Calculated properties

crystal & symmetry & case & functional & remark & result & measured \\
\hline
CsPbI2Br perovskite & P4/mmm & - & PBE & - & mean atomic volume 49.2 Å3/atom & CsPbI2Br (P21/m): volume = 48.16 Å³/atom (295 K, diffraction) \\
CdIn2 & - & thin (001)-oriented layer, about 8 Å thick ({111} on the underlying cubic axes) & PBEsol & - & lattice constant a 3.368 angstrom; b-axis length 5.669 angstrom; average distance from each atom to its closest neighbor 3.189 angstrom; vertical height h between the lowest and highest atoms 5.144 angstrom & - \\
KIn2Ga2 & I4/mmm & neutral potassium-on-indium antisite defect (KIn), 25-atom cell & PBE & - & D(E) averaged from about 0.4 eV below to about 0.4 eV above E_F 0.330 states/eV per atom & - \\
RbTlSnF6 & P3m1 & (11-20)-oriented surface, 6.2 Å film & PBE & - & specific surface energy 0.17 J/m² & - \\
Zn2SSe & R3m & - & PBEsol & - & calculated widest gap in the density of states around E_F 1.415 eV; calculated energy gap between occupied and unoccupied states 1.415 eV & - \\
Sr2MgB2O6 & C2/m & - & r2SCAN+rVV10 & doubtful: it includes the strain energy of another functional's geometry & formation energy -3.13 eV/atom & - \\
ordered K0.8Na0.2Cl & I4/m & - & PBE+D3 & - & calculated band gap 5.21 eV & - \\
wurtzite SiGe & P63mc & (11-20) surface, 7.8 Å film, hydrogen-capped & HSE06@PBE & - & calculated band gap 2.33 eV & Si0.5Ge0.5 (alloy, amorphous): optical gap = 1.45 eV (film, hydrogenated a-Si,Ge:H, about 50 at.% Ge, glow discharge, Tauc plot) \\
AgInCl4 & C2/m & 2D form, 1 layer & HSE06 & - & calculated smallest direct gap 3.513 eV & - \\
ferroelectric LiNbO3 & - & - & PBEsol & - & ε_s 38.6 & static permittivity = 28 (single crystal, along polar axis) \\
In2SeS & P63mc & P substituting for S, 1 in 8 & r2SCAN+D3(BJ) & - & net spin magnetic moment per cell 1 μB; largest single-site spin moment (m_max) 0.233 μB & - \\
Hf3Se5S & P31m & - & r2SCAN+D3(BJ) & - & conduction-band effective mass 0.51 mₑ & - \\
ordered Ge0.875Si0.125 & Amm2 & neutral germanium vacancy (VGe) (site 1 of 5), 32-atom cell & rSCAN & - & calculated energy gap between occupied and unoccupied states 0.000 eV & - \\
TiRuNiAl & P4mm & (110) surface, 10.7 Å film & PBEsol & - & work function Φ 4.58 eV & - \\
ordered Zr0.5Ti0.5O2 & Pmn21 & (100)-oriented surface, 7.8 Å film & HSE06 & - & calculated smallest direct gap 5.543 eV & bulk Zr0.5Ti0.5O2 (alloy, Pbcn): band gap = 3.65 eV (diffuse reflectance at room temperature) \\
ε-W2C & - & neutral tungsten self-interstitial (W_i), 27-atom cell & PBEsol & - & D(E) averaged from about 0.4 eV below to about 0.4 eV above E_F 0.457 states/eV per atom & - \\